C7H3Cl2NO4 (P-1): theory against experiment

Volume
- lab: 13.21 Å³/atom (295 K, diffraction)
- calculated, r²SCAN+rVV10: 12.35 Å³/atom